DFT results

| Compound | Space group | Case | Theory | Remark | Result | expt. |
|---|---|---|---|---|---|---|
| 4Hb-TaSe$_{2}$ | - | - | LDA | - | density of states within about 0.4 eV of the Fermi level 0.542 states/eV per atom | - |
| Nb1 O8 Ta2 W1 | #2 | - | r2SCAN | - | density of states within about 0.4 eV of the Fermi level 0.399 states/eV per atom | - |
| Nb1 Re1 S8 W2 | #25 | Ta$_{W}$ center (site 2 of 2), 1 out of 4 | vdW-DF-C09 | - | density of states within about 0.4 eV of the Fermi level 0.382 states/eV per atom | - |
| C15 HfZn$_{2}$ | #227 | Cu$_{Zn}$ center, 25% Cu substitution | SCAN | - | density of states within about 0.4 eV of the Fermi level 0.938 states/eV per atom | - |
| Ta6AlSiC4 | P-6m2 | neutral Ta vacancy (site 2 of 3), 48-atom cell | r2SCAN+rVV10 | - | density of states within about 0.4 eV of the Fermi level 0.308 states/eV per atom | - |
| Pd1 Rh1 | #187 | - | LDA | - | density of states within about 0.4 eV of the Fermi level 1.963 states/eV per atom | - |
| Fe1 Mo1 Pt2 Sn2 | #160 | Pb$_{Pt}$ center (next to 3 Fe, 1 Mo and 4 Sn), 1 out of 8 | PBE | - | density of states within about 0.4 eV of the Fermi level 0.915 states/eV per atom; spin polarisation near the Fermi level -11.24 %; net spin moment of the cell 20.34 μB; largest spin moment on one atom 3.171 μB | - |
| ordered NbWS$_{0.5}$Se$_{3.5}$ | #156 | V$_{Nb}^{×}$ center (site 1 of 2), calculated in a cell of 48 atoms | PBE | - | density of states within about 0.4 eV of the Fermi level 0.321 states/eV per atom | - |
| ordered Ta$_{0.5}$Nb$_{0.5}$WS$_{4}$ | #1 | Bi$_{W}$ center (site 2 of 2), 1 out of 4 | PBE+D3(BJ) | - | density of states within about 0.4 eV of the Fermi level 0.361 states/eV per atom | - |
| B4 Hf1 Mg1 | #47 | Mg$_{Hf}^{×}$ center, calculated in a cell of 24 atoms | TPSS | - | density of states within about 0.4 eV of the Fermi level 0.192 states/eV per atom | - |
| Ag3 Li3 Sn2 | #25 | - | PBEsol | - | density of states within about 0.4 eV of the Fermi level 0.271 states/eV per atom | - |
| Au1 In1 O2 | #166 | Au$_{In}^{×}$ center, calculated in a cell of 28 atoms | r2SCAN | - | density of states within about 0.4 eV of the Fermi level 0.278 states/eV per atom | - |
| ordered Ta$_{0.75}$Nb$_{0.25}$SiC$_{2}$ | #156 | V$_{Ta}^{×}$ center (site 1 of 3), calculated in a cell of 48 atoms | r2SCAN | - | density of states within about 0.4 eV of the Fermi level 0.234 states/eV per atom | - |
| C5 Hf1 Mo2 Nb2 | #44 | - | PBEsol | - | density of states within about 0.4 eV of the Fermi level 0.448 states/eV per atom | - |
| Pt1 S4 Ti1 | #164 | - | r2SCAN+rVV10 | - | density of states within about 0.4 eV of the Fermi level 0.145 states/eV per atom | - |
| ordered Mo$_{0.5}$W$_{0.5}$CrSi$_{4}$ | #2 | - | LDA | - | density of states within about 0.4 eV of the Fermi level 0.176 states/eV per atom | - |
| cubic PdSe$_{2}$ | - | I$_{Se}$ center, 1 out of 16 | SCAN | - | density of states within about 0.4 eV of the Fermi level 0.547 states/eV per atom | - |
| ThCr2Si2 | I4/mmm | - | r2SCAN | - | density of states within about 0.4 eV of the Fermi level 0.431 states/eV per atom; largest spin moment on one atom 2.733 μB | ordered moment 1.2 μB (for Cr, give or take 0.15, at 1.5 K, by neutron diffraction, on a powder) |
| Pt1 Te2 | #164 | Bi$_{Te}$ center, 1 out of 18 | PBEsol | - | density of states within about 0.4 eV of the Fermi level 0.375 states/eV per atom | - |
| Pt2Bi3 | P63/mmc | - | PBE | - | density of states within about 0.4 eV of the Fermi level 0.493 states/eV per atom | - |
| Hf2 In1 Li1 Rh4 | #166 | Hf$_{Li}^{×}$ center, calculated in a cell of 32 atoms | PBE | doubtful | density of states within about 0.4 eV of the Fermi level 0.430 states/eV per atom | - |
| ordered SnS$_{1.5}$Te$_{0.5}$ | #156 | V$_{S}^{×}$ center (site 2 of 3), calculated in a cell of 24 atoms | PBE+D3(BJ) | - | density of states within about 0.4 eV of the Fermi level 0.329 states/eV per atom | - |
| Ag2 Al3 Cu1 | #156 | Ga$_{Al}$ center (next to 3 Ag and 9 Al), 1 out of 12 | PBE | - | density of states within about 0.4 eV of the Fermi level 0.311 states/eV per atom | - |
| Hf1 S1 Te1 | #187 | V$_{Te}^{×}$ center, calculated in a cell of 24 atoms | r2SCAN+rVV10 | - | density of states within about 0.4 eV of the Fermi level 0.495 states/eV per atom | - |
| YScCo4B4 | P4/mmm | Zr substituting for Y, 1 in 4 | r2SCAN+SOC | - | density of states within about 0.4 eV of the Fermi level 0.429 states/eV per atom | - |
| Mo1 S2 Se2 Ta1 | - | ultrathin sheet | r2SCAN | - | density of states within about 0.4 eV of the Fermi level 0.464 states/eV per atom; energy of mixing from TaMoSe4 and TaMoS4 as such sheets -3.844 meV/atom | - |
| Mo1 S4 Ta1 | #187 | Sb$_{Ta}$ center, 14.3% Sb substitution | r2SCAN+rVV10 | - | density of states within about 0.4 eV of the Fermi level 0.186 states/eV per atom | - |
| mitrofanovite Pt3Te4 | R-3m | neutral Pt vacancy (next to 3 Pt and 3 Te), 28-atom cell | PBE | - | density of states within about 0.4 eV of the Fermi level 0.413 states/eV per atom | - |
| Nb1 Se4 W1 | #187 | As$_{Se}$ center (next to 3 W), 1 out of 16 | rev-vdW-DF2 | - | density of states within about 0.4 eV of the Fermi level 0.574 states/eV per atom | - |
| Co2PtNiSi4 | Pm | Al substituting for Si (site 1 of 4), 6.25% Al | PBEsol | - | density of states within about 0.4 eV of the Fermi level 0.303 states/eV per atom | - |
| CuAl2-type AgIn$_{2}$ | - | - | PBE | - | density of states within about 0.4 eV of the Fermi level 0.400 states/eV per atom | - |
| Ag | #12 | - | LDA (VWN) | - | density of states within about 0.4 eV of the Fermi level 0.275 states/eV per atom | - |